Calculated properties

InAgPdHf in F$\bar{4}$3m by PBEsol (remark: without LO-TO splitting) => highest optical phonon frequency at Γ 147 1/cm
Cu$_{2}$BeCl$_{4}$ in I$\bar{4}$2m by HSE06 (remark: without LO-TO splitting) => highest optical phonon frequency at Γ 539 1/cm
Ag4OBrI in I4mm by SevenNet-l3i5 (machine-learned potential) (remark: without LO-TO splitting) => highest optical phonon frequency at Γ 452 1/cm
Ca$_{2}$BaO$_{3}$ in Immm, keeping the BaSr$_{2}$O$_{3}$ lattice by LDA (remark: without LO-TO splitting) => highest optical phonon frequency at Γ 336 1/cm
GaKBr$_{3}$ in C2/m by PBEsol (remark: without LO-TO splitting) => highest optical phonon frequency at Γ 305 1/cm
Cu$_{3}$Ag$_{2}$Pt in P2/m by PBEsol (remark: without LO-TO splitting) => highest optical phonon frequency at Γ 235 1/cm
RuPt2Al4 in R-3m, +1% uniaxial strain along [0001] by r2SCAN (remark: without LO-TO splitting) => highest optical phonon frequency at Γ 352 1/cm
Sn$_{4}$CuPd$_{2}$ in R$\bar{3}$m by r2SCAN (remark: without LO-TO splitting) => highest optical phonon frequency at Γ 214 1/cm
ZnBaSi in P6$_{3}$/mmc by HSE06 (remark: without LO-TO splitting) => highest optical phonon frequency at Γ 260 1/cm
Mg$_{2}$Ag$_{2}$Sr$_{3}$P$_{4}$ in P$\bar{3}$m1, -2% biaxial strain parallel to (10$\bar{1}$0) by PBEsol (remark: without LO-TO splitting) => highest optical phonon frequency at Γ 336 1/cm
TaAgCl$_{6}$ in R$\bar{3}$, +0.75% biaxial strain parallel to (0001) by PET-OMAD-S+D3(BJ) (machine-learned potential) (remark: without LO-TO splitting) => highest optical phonon frequency at Γ 373 1/cm
NiRhRuTa in Pmmm by MACE-MPA-0 (machine-learned potential) (remark: without LO-TO splitting) => highest optical phonon frequency at Γ 214 1/cm
AlInO2 in I4mm, -2% uniaxial strain along [110] by PBEsol (remark: without LO-TO splitting) => highest optical phonon frequency at Γ 661 1/cm
CdCaK$_{2}$Sb$_{2}$ in P$\bar{4}$m2, uniaxial strain ε = +2.4% along [100] by PBEsol (remark: without LO-TO splitting) => highest optical phonon frequency at Γ 208 1/cm
Cu$_{2}$CoCa in R3m by PET-OMat-S (machine-learned potential) (remark: without LO-TO splitting) => highest optical phonon frequency at Γ 265 1/cm
Ru$_{2}$Ti in Fd$\bar{3}$m, keeping the TiCo$_{2}$ lattice by r2SCAN (remark: without LO-TO splitting) => highest optical phonon frequency at Γ 524 1/cm
Cs2ThBr5I in I4mm, +0.8% uniaxial strain along [100] by PBE0 (remark: without LO-TO splitting) => highest optical phonon frequency at Γ 186 1/cm
α-quartz GeO$_{2}$ in P3$_{1}$21, uniaxial strain ε = +0.8% along [1$\bar{1}$00] by r2SCAN (remark: without LO-TO splitting) => highest optical phonon frequency at Γ 945 1/cm; vs measured: unstrained GeO2 (P3121): highest zone-centre phonon 960 cm⁻¹ (Raman)
RuSrP in P4/nmm by PBEsol (remark: without LO-TO splitting) => highest optical phonon frequency at Γ 370 1/cm
AlCrH6 in R-3 by HSE06 (remark: without LO-TO splitting) => highest optical phonon frequency at Γ 2040 1/cm
GaAl3P2Bi2 in R3m by r2SCAN (remark: without LO-TO splitting) => highest optical phonon frequency at Γ 426 1/cm
pirquitasite (SnZnAg$_{2}$S$_{4}$) in I$\bar{4}$, 2 GPa by r2SCAN (remark: without LO-TO splitting) => highest optical phonon frequency at Γ 353 1/cm
ordered CdS$_{0.25}$Se$_{0.75}$ in Pmn2$_{1}$, 4.5 GPa by PET-OMAD-S (machine-learned potential) (remark: without LO-TO splitting) => highest optical phonon frequency at Γ 302 1/cm
In$_{2}$TiLa$_{5}$N$_{2}$ in I4/mmm by PBEsol (remark: without LO-TO splitting) => highest optical phonon frequency at Γ 492 1/cm